[r²SCAN] Cu11Mn13O32 in #12: bulk modulus = 170 GPa
[r²SCAN+rVV10] RbKS in #216: bulk modulus = 20 GPa
[r²SCAN+rVV10] AlAsO4 in #82: bulk modulus = 23 GPa [expt.: AlAsO4 (trigonal, P3121): bulk modulus = 36 GPa]
[r²SCAN] cubic CaZrF6 in #225: bulk modulus = 61 GPa [expt.: bulk modulus = 37 GPa (300 K)]
[r²SCAN+rVV10] K7O2Cl3 in #139: bulk modulus = 22 GPa
[r²SCAN+rVV10] Ag3NbTe4 in P-43m: bulk modulus = 23 GPa
[r²SCAN] Ni2Nb8O15 in C2/c: bulk modulus = 216 GPa
[r²SCAN+U] orthorhombic HoFeO3: bulk modulus = 199 GPa
[r²SCAN] Na3BO3 in #14: bulk modulus = 57 GPa
[r²SCAN+rVV10] Hg2ZnS3 in #36: bulk modulus = 68 GPa
[r²SCAN] HfVTc in Imma: bulk modulus = 204 GPa
[r²SCAN] Cs3AgF6 in I4/mmm: bulk modulus = 29 GPa
[r²SCAN] YCo2Ga3 in #63: bulk modulus = 111 GPa
[r²SCAN] AgVI3 in #148: bulk modulus = 17 GPa
[r²SCAN] Y3CdN in #74: bulk modulus = 86 GPa
[PBEsol] CaZn2 in P63/mmc: bulk modulus = 55 GPa
[r²SCAN] Sr2Nb5O9 in P4/mmm: bulk modulus = 198 GPa
[r²SCAN] Mg15Si in #187: bulk modulus = 42 GPa
[r²SCAN] Nb2Se2S in P21/m: bulk modulus = 78 GPa
[r²SCAN+rVV10] CuGa3P2Se2 in #115: bulk modulus = 81 GPa
[r²SCAN] ScMn6AlGe5 in P-6m2: bulk modulus = 123 GPa
[r²SCAN] chalcopyrite ZnSiP2: bulk modulus = 94 GPa [expt.: bulk modulus = 97.5 GPa (powder)]
[PBEsol] In4GeSb2Te in I-42m: bulk modulus = 42 GPa
[r²SCAN] Li2CeAs2 in P-3m1: bulk modulus = 52 GPa